Simulation summary

crystal & space group & system & experiment & method & remark & result \\
\hline
ZrSiO4 & F-43m & on the lattice of GeSiO4 & - & PW91 & doubtful & directionally averaged hole effective mass (harmonic mean) 2.646 m_0 \\
orthorhombic Sn$_{2}$BiTaO$_{6}$ & Pmm2 & - & - & rev-vdW-DF2 & - & average electron effective mass 0.60 m_0 \\
monoclinic CuInF$_{4}$ & C2/m & - & - & GGA-PBEsol & - & volume per atom 14.1 A^3/atom \\
2H-Au & - & - & volume 17.77 Å³/atom (diffraction) & EAM (force field) & - & volume per atom 16.8 A^3/atom \\
cubic TmZn & Pm$\bar{3}$m & - & - & RPBE & - & net magnetic moment μ 0.81 μB/atom \\
rhombohedral MgZnO$_{2}$ & R$\bar{3}$m & -1% strain applied along the [0001] axis & Mg0.5Zn0.5O (alloy): band gap 4.5 eV (film) & GW (G0W0@PBEsol) & - & calculated energy band gap 4.63 eV \\
rhombohedral Sb$_{3}$Ga$_{2}$P$_{5}$ & R3m & - & - & PET-OMat-S (machine-learned potential) & doubtful: it relaxed to a cell whose proportions differ from the given one's by over 8% & ΔE$_{f}$ 0.02 eV per atom \\
trigonal Rb$_{2}$ZnNiCl$_{6}$ & P$\bar{3}$m1 & - & - & rSCAN & doubtful: it includes the strain energy of another functional's geometry & ΔE$_{f}$ -1.62 eV per atom \\
trigonal GaB$_{2}$N$_{2}$P & P3m1 & - & - & DFT-LDA & - & a-axis lattice constant 2.983 Å; lattice constant c 7.389 Å; crystallographic density D$_{x}$ 4.384 g cm⁻³; mean nearest-neighbour distance 1.640 Å; min. P–1NN distance 1.879 Å; longest center-to-vertex distance in the P coordination polyhedron 1.879 Å \\
trigonal InGaNAs & P3m1 & - & - & GGA-PBEsol & - & DOS near E$_{F}$ (about ±0.2 eV) 0.120 states/eV per atom \\
tetragonal Ba$_{2}$TiSnO$_{6}$ & P4mm & +3% strain applied along the [110] axis & - & GGA-PBEsol & - & a-axis lattice constant 5.783 Å; lattice constant c 4.099 Å; crystallographic density D$_{x}$ 6.512 g cm⁻³; mean nearest-neighbour distance 2.138 Å; min. O–1NN distance 1.818 Å; longest center-to-vertex distance in the O coordination polyhedron 2.136 Å \\
VReSe4 & P-6m2 & on the lattice of MoReSe4 & - & r²SCAN & - & DOS near E$_{F}$ (about ±0.2 eV) 0.509 states/eV per atom; spin polarization P close to the Fermi level 20.10 %; maximum atom-resolved spin moment 0.921 μB \\
monoclinic GeSi$_{3}$O$_{8}$ & C2/m & +2% isotropic strain within the (100) plane & - & DFT-LDA & - & calculated minimum direct band gap 3.479 eV \\
trigonal V$_{6}$PN$_{2}$ & P$\bar{3}$1m & under +4.5% shear between [11$\bar{2}$0] and [1$\bar{1}$00] & - & GGA-PBEsol & - & mean nearest-neighbour distance 2.001 Å; min. N–1NN distance 1.973 Å; longest center-to-vertex distance in the N coordination polyhedron 1.982 Å \\
Ge2Sc2Te5 & P-3m1 & P-3m1 order with 0% unlike pairs & - & PET-OMat-S (machine-learned potential) & doubtful: it includes the strain energy of another functional's geometry & total energy minus that of the P$\bar{3}$m1 configuration in which 29% of pairs are unlike 58.67 meV per atom \\
orthorhombic Co$_{2}$CTe & Pmn2$_{1}$ & - & - & revPBE & doubtful: it includes the strain energy of another functional's geometry & ΔE$_{f}$ 0.30 eV per atom \\
monoclinic Ge$_{2}$Bi$_{2}$Te$_{5}$ & Cm & +1% isotropic strain within the (010) plane & - & GGA-PBEsol & doubtful: the gap is so narrow that the bands may be inverted & average electron effective mass 0.16 m_0 \\
In2PN & P3m1 & at 1 GPa & - & GGA-PBEsol & - & calculated energy band gap 0.00 eV \\
ZnSnO3 & R32 & +2.4% biaxial strain in the (0001) plane & unstrained ZnSnO3 (R-3): optical gap 3.7 eV (at an unstated temperature, by optical absorption) & HSE06@PBE & - & calculated minimum direct band gap 2.663 eV \\
tetragonal ScTaMnCo & P4mm & - & - & PET-OMat-S (machine-learned potential) & - & lowest ω$_{opt}$(Γ) (< 0 if imaginary) 105.3 cm-1 \\
Pb2AlTaO6 & P4/mmm & +4.5% shear strain between [001] and [110] & - & mBJ & - & calculated minimum direct band gap 2.333 eV \\
orthorhombic HfTi$_{3}$Si$_{8}$ & Amm2 & - & - & PET-OMAD-S (machine-learned potential) & without LO-TO splitting & highest phonon wavenumber at q = 0 (without LO–TO splitting) 458 cm-1 \\
trigonal Cd$_{3}$MgZn$_{2}$O$_{6}$ & P31m & +0.5% strain applied along the [11$\bar{2}$0] axis & - & r²SCAN & - & volume per atom 14.0 A^3/atom \\
BeZnSe2 & I-42d & - & - & TASK & - & directionally averaged hole effective mass (harmonic mean) 0.387 m_0 \\
orthorhombic LaAg$_{2}$ & Imma & +2% isotropic strain within the (010) plane & - & MACE-MPA-0 (machine-learned potential) & - & volume per atom 25.3 A^3/atom \\
rhombohedral NaNbO$_{3}$ & R3m & - & - & GGA-PBE & - & lowest ω$_{opt}$(Γ) (< 0 if imaginary) 90.17 cm-1; average high-frequency dielectric constant 5.138; orientationally averaged refractive index in the long-wavelength limit 2.267; n$_{e}$ − n$_{o}$ -0.107 \\
rhombohedral Ni$_{3}$Fe & R$\bar{3}$m & +2% strain applied along the [11$\bar{2}$0] axis & - & EAM (force field) & - & strain energy per atom 2.023 meV per atom; uniaxial stress σ (positive in tension) 2.735 GPa \\
tetragonal BaSrOS & P4/mmm & - & - & GW (G0W0@PBE) & - & calculated energy band gap 2.93 eV \\
hexagonal AuHg & P6$_{3}$/mmc & - & - & GGA-PBEsol & - & DOS near E$_{F}$ (about ±0.2 eV) 0.242 states/eV per atom; average electron speed at the Fermi level 11.59 10⁵ m/s; c$_{11}$ 84.33 GPa; c$_{12}$ 85.33 GPa; c$_{13}$ 65.22 GPa; c$_{33}$ 198.1 GPa \\
tetragonal MnFe$_{2}$Ni & P4/mmm & +1% strain applied along the [001] axis & - & CHGNet 0.3.0 (machine-learned potential) & - & strain energy per atom 0.212 meV per atom; uniaxial stress σ (positive in tension) 0.815 GPa \\
tetragonal Nb$_{2}$TaCN$_{2}$ & I4mm & - & - & DFT-LDA & doubtful: it includes the strain energy of another functional's geometry & ΔE$_{f}$ -1.13 eV per atom \\
alpha-Zr & P63/mmc & - & - & DFT-LDA & without LO-TO splitting & highest phonon wavenumber at q = 0 (without LO–TO splitting) 169 cm-1 \\